Computed values

TiSnTaS6 (P3m1) (-0.5% axial strain in the [11-20] direction) was studied in optB88-vdW, where its average volume per atom equals 20.8 Å³/atom. LaMn2 (Fd-3m) was studied in DFT (PBEsol) (remark: not the ground state), where its electronic DOS in a window of about ±0.2 eV centered on the Fermi energy equals 1.020 states/eV per atom, its spin polarization near the Fermi level equals -9.88 % and its largest atomic spin magnetic moment equals 2.096 Bohr magnetons. Within mBJ, MgYNO (Pca21) (fixed MgLaNO cell) (remark: doubtful) is found to have an electron band mass of 1.24 m_e. In3Al2B3P8 (P222) (+2% biaxial strain in the (010) plane) was studied in DFT-LDA, where its directional harmonic mean hole mass ⟨1/mh*⟩⁻¹ equals 0.249 m_e. CsCdCoH6 (P312) (pressurized to 3 GPa) was studied in AM05, where its electron band mass equals 0.87 m_e. Within PET-MAD-S 1.6 (machine-learned potential), AuSnSb (P213) is found to have an average volume per atom of 24.9 Å³/atom. Li3AgY4Se8 (P-3m1) was studied in PET-OMAD-S (machine-learned potential), where its C44 equals 17.62 GPa, its νH equals 0.267, its aggregate compressional wave velocity VP equals 3.913 km s⁻¹, its transverse elastic wave velocity in the polycrystal equals 2.206 km s⁻¹ and its Debye temperature derived from elastic moduli equals 258.3 K. Within r2SCAN meta-GGA, InGa6Sb5As2 (R3m) (biaxial ε∥ = -3%, (0001) plane) is found to have a strain component in the direction normal to (0001) of 1.441 %. Within OFR2, MoRh (P4/mmm) (biaxial ε∥ = -0.8%, (001) plane) is found to have an electronic DOS in a window of about ±0.2 eV centered on the Fermi energy of 0.521 states/eV per atom, an average electron speed at the Fermi level of 7.315 10⁵ m/s, a strain energy of 3.380 meV per atom and a direction-averaged in-plane stress σip (positive for tension) of -4.060 GPa. IrGa4Al (I4/mcm) was studied in N12, where its formation energy per atom equals -0.41 eV per atom. Within r2SCAN+D3(BJ), zirconium triselenide (Cmcm) (biaxial ε∥ = -2%, (010) plane) is found to have a length of lattice vector a of 5.318 angstrom, a length of lattice vector b of 19.27 angstrom, a unit-cell edge length c of 3.684 angstrom, a theoretical density of 5.773 g/cm3, a mean NN distance of 2.538 angstrom and a shortest Zr–neighbor distance in the first coordination shell of 2.725 angstrom. Mg4ZnSSe4 (P1) (-3% uniaxial strain along [001]) was studied in r2SCAN meta-GGA, where its average volume per atom equals 24.5 Å³/atom. Within DFT (PBEsol), NiRu7 (P-6m2) is found to have a reflectance at 589 nm of 70.92 %, a refractive index at 589 nm of 4.813, an absorption index k at 589 nm of 5.693, a refractive index at 193 nm of 0.730 and an absorption index k at 193 nm of 2.652. Within PBEsol+SOC, Eu2Zn7Al (P-4m2) (+2% uniaxial strain along [110]) is found to have a largest atomic spin magnetic moment of 6.442 Bohr magnetons and a maximum absolute local orbital moment of 0.473 Bohr magnetons. Within MACE-MPA-0 (machine-learned potential), Ti4Nb4Ta4CoCu3 (P-43m) is found to have a formation energy per atom of 0.09 eV per atom. Within HSE06 hybrid DFT, Li2SrGeSe4 (I-42m) (pressurized to 1 GPa) is found to have a volumetric change of -2.610 %. CuZnO2 (I41/amd) was studied in SevenNet-l3i5 (machine-learned potential), where its bulk modulus equals 172 GPa. Ba2Pt2Au2BiAsP2 (P4mm) was studied in DFT (PBEsol), where its average volume per atom equals 21.6 Å³/atom. Experiment gives unstrained BiFeO3 (R3c) a volume of 12.47 Å³/atom (295 K, diffraction). Within SevenNet-l3i5 (machine-learned potential), rhombohedral BiFeO3 (R3c) (+1% biaxial strain in the (11-20) plane) is found to have an average volume per atom of 13.1 Å³/atom. AgInS2O8 (C2/m) was studied in r2SCAN meta-GGA, where its formation energy per atom equals -1.46 eV per atom. Within MACE-MPA-0 (machine-learned potential), Ti2SiCrC4 (P3m1) (remark: without LO-TO splitting) is found to have a highest-frequency Γ mode without LO–TO splitting of 691 cm⁻¹. Within HSE06 hybrid DFT, In2ZrI6 (P-31m) (pressurized to 3 GPa) is found to have a calculated lowest direct band-gap energy E_dir of 0.722 eV. Ag3Sn4 (P-3m1) was studied in DFT (PBEsol), where its average volume per atom equals 23.2 Å³/atom. Within r2SCAN-L, Mg6Te5Se (C2/m) ([001], [010] shear strain component = +1.2%) (remark: doubtful) is found to have an electron band mass of 0.25 m_e.